DFT results

CsCNS(100) in Pnma, #62, 15.9 Å thick; HSE06@PBE; calculated VBM–CBM gap: 5.16 eV
titanium mononitride (TiN) in P6₃/mmc, #194, (101̄0) surface plane, 7.6 Å thick; r²SCAN; calculated VBM–CBM gap: 0.00 eV [measured: bulk TiN (rock-salt (B1), Fm-3m): band gap 0 eV (a metal, no gap)]
SnSi2 in C2/m, (100) surface, 6.2 Å film, hydrogen-capped; PBE; calculated VBM–CBM gap: 1.08 eV
ScInSiGeO7 in P1; HSE06; calculated VBM–CBM gap: 4.89 eV
SrSnP (strontium tin phosphide) in P4/nmm, #129, (100) surface plane, 4.3 Å thick; PW91; calculated VBM–CBM gap: 0.00 eV [measured: bulk SrSnP (P4/nmm): band gap 0 eV (a metal, no gap)]
ordered Cs₀.₂₅K₀.₇₅Br in Im3̄m, #229; PBE; calculated VBM–CBM gap: 3.81 eV
half-Heusler lithium zinc arsenide; PBE; calculated VBM–CBM gap: 0.54 eV [measured: band gap 1.51 eV]
NbS₂Cl₂ in C2/m, #12, 2D slab, number of layers: 2; PBE0@PBE; calculated VBM–CBM gap: 3.13 eV [measured: bulk NbS2Cl2 (C2/m): band gap 1.89 eV (single crystal, 298 K, indirect, optical absorption)]
rock-salt indium(III) phosphide(110), 9.7 Å thick; revPBE; calculated VBM–CBM gap: 0.00 eV [measured: bulk InP (sphalerite, F-43m): band gap 1.35 eV (at Γ)]
Ge₂SiN₄(010) in P2₁/m, #11, 4.6 Å thick; HSE06@PBE; calculated VBM–CBM gap: 1.59 eV
SnPtS₄ (tin platinum sulfide) in P2/m, #10, 2D slab, 1 ML; PBEsol; calculated VBM–CBM gap: 1.17 eV
ScAl₅N₆ (scandium aluminum nitride) in C2/m, #12; HSE06; calculated VBM–CBM gap: 3.96 eV